{"compound": "Hf3Ge2", "space_group": "P4/mbm", "method": "revPBE", "cell parameter a [Å]": 7.198, "lattice constant c [Å]": 3.731, "experiment": "a = 7.06, c = 3.72 Å (U3Si2 type)"}
{"compound": "K2Mo2O7", "space_group": "P-1, No. 2", "method": "HSEsol", "theoretical lowest direct bandgap [eV]": 5.00}
{"compound": "marcasite-type OsP2", "space_group": "Pnnm", "method": "HSE06+D3", "formation energy per atom [eV per atom]": -0.76, "experiment": "formation enthalpy -31.5 kcal/mol (298 K)"}
{"compound": "Ca5(PO4)3F", "space_group": "P63/m, No. 176", "method": "optB86b-vdW", "formation energy per atom [eV per atom]": -3.17, "experiment": "formation enthalpy -13548 kJ/mol for Ca10(PO4)6F2 (apatite, 298.15 K)"}
{"compound": "Lu", "space_group": "P63/mmc", "method": "r²SCAN, Reuss's bound at 300 K", "bulk elastic modulus [GPa]": 47, "experiment": "bulk modulus 48 GPa (293 K, adiabatic)"}
{"compound": "c-BN", "method": "r²SCAN+D3", "formation energy per atom [eV per atom]": -1.37, "experiment": "formation enthalpy -266.8 kJ/mol (cubic (c-BN), 298 K, fluorine combustion calorimetry)"}
{"compound": "LiGaS2", "space_group": "Pna21, No. 33", "system": "on the r2SCAN structure", "method": "G0W0 and the Bethe-Salpeter equation, for the lowest exciton, which may be dark or indirect", "theoretical optical bandgap (Eg^opt) [eV]": 4.64, "experiment": "band gap 3.93 eV (300 K, optical absorption)"}
{"compound": "KIn(TeO3)2", "space_group": "Pnma, No. 62", "method": "vdW-DF-cx", "V/N [A^3/atom]": 15.7, "experiment": "volume 16.01 Å³/atom (298 K, diffraction)"}
{"compound": "AlB2-type MnB2", "method": "rev-vdW-DF2", "compressional wave velocity vp [km/s]": 9.10, "transverse sound velocity vt [km/s]": 5.47, "θD [K]": 905, "experiment": "Debye temperature 630 K (calorimetric, low temperature, acoustic modes only convention, low-temperature heat capacity)"}
{"compound": "β-NbPt3", "method": "LAK", "cell parameter a [Å]": 4.956, "cell parameter along the b axis [Å]": 5.639, "lattice constant c [Å]": 9.458, "β [degrees]": 100.63, "experiment": "b = 5.537 Å (on the paper's own axes)"}
{"compound": "bcc Ta", "method": "r²SCAN+D3", "compressional wave velocity vp [km/s]": 4.22, "transverse sound velocity vt [km/s]": 2.03, "θD [K]": 259, "experiment": "longitudinal speed of sound 4.1 km/s (polycrystal, 293 K), transverse speed of sound 2 km/s (293 K), Debye temperature 245 K (bcc, 298 K)"}
{"compound": "ZnCr2O4", "space_group": "Fd-3m, No. 227", "method": "PBE+D3", "remark": "the highest of several", "LO(Γ) frequency [cm^-1]": 657}
{"compound": "zircon DyVO4", "method": "r²SCAN+D3", "C33 [GPa]": 336, "C44 [GPa]": 50.2, "C66 [GPa]": 17.5, "experiment": "C66 15 GPa"}
{"compound": "LiCaAlF6", "space_group": "P-31c", "method": "PBE", "V/N [A^3/atom]": 12.1, "experiment": "volume 11.63 Å³/atom (diffraction)"}
{"compound": "monoclinic ZrO2", "space_group": "P21/c", "method": "r²SCANh", "bulk elastic modulus [GPa]": 194, "experiment": "bulk modulus 187 GPa (single crystal, average of single-crystal elastic constants from Brillouin scattering)"}
{"compound": "Tl3AsSe3", "space_group": "R3m", "method": "vdW-DF3-opt2", "polycrystalline shear modulus G [GPa]": 7.15, "orientation-averaged Young's modulus [GPa]": 19.5, "isotropic Poisson ratio ν": 0.361, "C11 [GPa]": 31.8, "C12 [GPa]": 17.2, "C13 [GPa]": 19.9, "experiment": "C11 33.9 GPa (acoustic velocity)"}
{"compound": "LaB6", "space_group": "Pm-3m", "method": "MS2", "C33 [GPa]": 503, "C44 [GPa]": 89.7, "C66 [GPa]": 89.7, "experiment": "C44 90.1 GPa (single crystal, 300 K, sound velocity)"}
{"compound": "CsSc(SeO3)2", "space_group": "Pnma, No. 62", "system": "on the r2SCAN structure", "method": "G₀W₀@PBE", "theoretical E_gap [eV]": 6.98, "experiment": "optical gap 5.2 eV (298 K, UV-vis diffuse reflectance)"}
{"compound": "rhombohedral Ni3S2", "method": "PBE", "V/N [A^3/atom]": 13.5, "experiment": "volume 13.60 Å³/atom (diffraction)"}
{"compound": "Tl6SeI4", "space_group": "P4/mnc, No. 128", "method": "HSE06", "theoretical E_gap [eV]": 2.26, "experiment": "band gap 1.86 eV (single crystal, indirect)"}
{"compound": "L12 UAl3", "method": "vdW-DF3-opt2", "U spin moment [μB]": 2.03}
{"compound": "spinel CdFe2O4", "space_group": "Fd-3m, No. 227", "method": "vdW-DF-cx", "cell parameter a [Å]": 8.677, "experiment": "a = 8.69 Å (cF56)"}
{"compound": "TlTiO(PO4)", "space_group": "Pna21", "method": "revPBE", "cell parameter a [Å]": 13.261, "cell parameter along the b axis [Å]": 6.645, "lattice constant c [Å]": 10.785, "experiment": "a = 12.906, b = 6.468, c = 10.519 Å (293 K, diffraction, on the paper's own axes)"}
{"compound": "MnSiO3", "space_group": "P21/c", "method": "PBEsol", "polycrystalline shear modulus G [GPa]": 38.8, "orientation-averaged Young's modulus [GPa]": 100, "isotropic Poisson ratio ν": 0.291, "C11 [GPa]": 111, "C12 [GPa]": 47.0, "C13 [GPa]": 60.7}